First-principles data

Ag₄SnSb [No. 123] by rMS-RPBEl → V/N 20 A^3/atom
Hf2PtSe6 [P-3m1], on the lattice of Hf2PtS6 by MS0 → computed energy gap 0.0 eV
BeZnSeTe [No. 25], +3.6% uniaxial strain along [001] by HSE06 (remark: doubtful: the step to a band edge, which was taken from another method's bands, may not hold here) → computed energy gap 2.3 eV
BaO₂ [No. 63], -3.6% uniaxial strain along [010] by PBEsol → minimum optical phonon frequency ω_min at the Γ point (imaginary modes negative) 92.38 cm-1, ⟨ε∞⟩ 3.235, zero-frequency electronic refractive index (directional average) 1.799 [expt.: unstrained BaO2 (I4/mmm): refractive index = 1.775 (at 589 nm, middle principal value)]
ScGe [No. 63], +1.5% shear strain between [001] and [100] by r2SCAN → mean nearest-neighbor separation 2.687 angstrom, minimum distance from Ge to its nearest neighbors 2.613 angstrom, maximum first-shell bond length around germanium 3.037 angstrom
GeSi₅ [No. 44], -2.25% uniaxial strain along [010], other dimensions held by GFN1-xTB (tight binding) → energy difference ΔE with respect to the unstrained lattice 5.482 meV per atom, axial stress under uniaxial loading (tensile positive) -3.567 GPa
CsAuCaTe₂ [No. 67] by PBEsol → computed Eg (direct) 1.659 eV
BaZn₃In [No. 107] by SevenNet-l3i5 (machine-learned potential) → minimum optical phonon frequency ω_min at the Γ point (imaginary modes negative) 22.66 cm-1
MgCd₂HgTe₄ [No. 6] by PBEsol → minimum optical phonon frequency ω_min at the Γ point (imaginary modes negative) 21.47 cm-1
Cu₂HgSiSeS₃ [No. 8] by MS2 (remark: doubtful: it includes the strain energy of another functional's geometry) → formation energy from the elements -0.3 eV/atom
ZrNiCuSi2 [I-4m2] by HISS → computed energy gap 0.0 eV
YCuTe₂ [No. 8] by HSE06 → computed energy gap 1.3 eV [expt.: YCuTe2 (low-temperature trigonal, P-3m1): band gap = 0.6 eV (ceramic)]